First-principles data

Q: What does r²SCAN give for the (211) surface of Si31Bi (I-43m)?
A: The surface energy per unit area is 1.4 J/m^2.

Q: What does r2SCAN+rVV10 give for the (10-11) surface of β-MoB2 (R-3m)?
A: The surface energy per unit area is 3.2 J/m^2.

Task: estimate the G0W0 from r2SCAN result for CdZn3Se4 (P-43m).
Answer: minimum direct gap from r²SCAN-based G₀W₀ 2.37 eV and lowest direct bandgap relative to the fundamental bandgap (one-shot GW from r2SCAN) 0.00 eV
Experiment gives CdZn3Se4 (alloy, F-43m) a band gap of 2.46 eV (film, 15 K, photoluminescence).

Task: estimate the PET-MAD, anharmonic (SCPH), static frequency at 300 K, on a structure that the potential relaxed and DFT didn't result for Zr2ON2 (C2/m) (temperature: 300).
Answer: lowest static optical phonon frequency at Γ (SCPH, ML potential, 300 K) 80 cm⁻¹

Task: estimate the r²SCAN result for Si.
Answer: atomic volume 20 Å³/atom
In experiments on Si (Fd-3m), the volume is 20.02 Å³/atom (300 K, diffraction).

Q: What does r²SCAN give for ScAu2 (I4/mmm)?
A: The enthalpy of formation is -0.9 eV per atom.
When ScAu2 (I4/mmm) is measured, the formation enthalpy is -250.2 kJ/mol (high-temperature direct synthesis calorimetry).

Task: estimate the r²SCAN result for the (011) surface plane of Zr2Ir2Cd (Immm).
Answer: workfunction 3.8 eV

Task: estimate the r²SCAN result for the (102) surface plane of ThMg2Sn2 (P4/mmm).
Answer: surface energy per unit area 0.7 J/m^2

Q: What does r²SCAN give for Ga27As26P (F-43m)?
A: The density is 5.24 g/cc, the ΔE vs. competing phases is 1 meV/atom and the E_coh is 3.32 eV per atom.

Q: What does the study of a defect (r2SCAN, against HSE06's band edges) give for Co on Al's site in wurtzite AlN (P63mc)?
A: The mid-gap defect formation energy in the most favourable chemical-potential limit is 2.26 eV, the photon energy ħω_max at the maximum of the defect emission band is 2.49 eV and the classical carrier capture barrier ΔE_b is 2.62 eV.

Q: What does r2SCAN+rVV10 give for hexagonal TiB2?
A: The density is 4.53 g/cc, the E_coh is 6.95 eV per atom and the DOS at E_F is 0.122 per eV per atom.
In the lab, it shows a density of 4.5 g/cm³ (pore-free) and a cohesive energy of 1860 kJ/mol.

Task: estimate the r2SCAN+rVV10 result for the (0001) surface of BaAlSiH (P3m1) (remark: may be polar).
Answer: surface energy per unit area 1.1 J/m^2

Task: estimate the r²SCAN result for a neutral vacant O site (Va_{O}) in YTa3O9 (Pmc2_1).
Answer: net magnetic moment of the vacancy supercell relative to the pristine supercell 0.00 μB

Task: estimate the r2SCAN+rVV10 result for the (111) surface of LiRhIn2 (Fm-3m).
Answer: workfunction 3.6 eV

Task: estimate the r2SCAN+rVV10 result for Pa3Al (I4/mmm).
Answer: atomic volume 22 Å³/atom

Q: What does r2SCAN+rVV10 give for the (103) surface plane of LiSn3 (I4/mmm)?
A: The workfunction is 4.1 eV.

Task: estimate the r2SCAN+rVV10 result for W2OsB2 (Pnnm).
Answer: net magnetic moment μ 0.0 μB per atom

Q: What does r2SCAN+rVV10 give for the (110) surface plane of orthorhombic RuB2?
A: The surface energy per unit area is 2.5 J/m^2.

Q: What does r2SCAN with independent particles and HSE06's gap, where absorption reaches 1 per μm give for β-Li3PO4 (gap: HSE06, wavelength: 589, thickness: 500) (remark: by direct transitions alone, 0.76 eV above the indirect gap)?
A: The optical absorption edge taken at α = 1 μm⁻¹ is 8.77 eV.

Q: What does r²SCAN give for ScAu2Ga (Fm-3m)?
A: The density is 11.93 g/cc, the E_coh is 4.06 eV per atom and the DOS at E_F is 0.41 per eV per atom.

Q: What does r²SCAN give for the (100) surface of Zn16OS15 (I-43m)?
A: The surface energy per unit area is 1.0 J/m^2.

Task: estimate the r2SCAN+rVV10 result for Zn3Al (I4/mmm).
Answer: atomic volume 15 Å³/atom

Task: estimate the r2SCAN+rVV10 result for antiperovskite La3InO (Pm-3m).
Answer: enthalpy of formation -1.6 eV per atom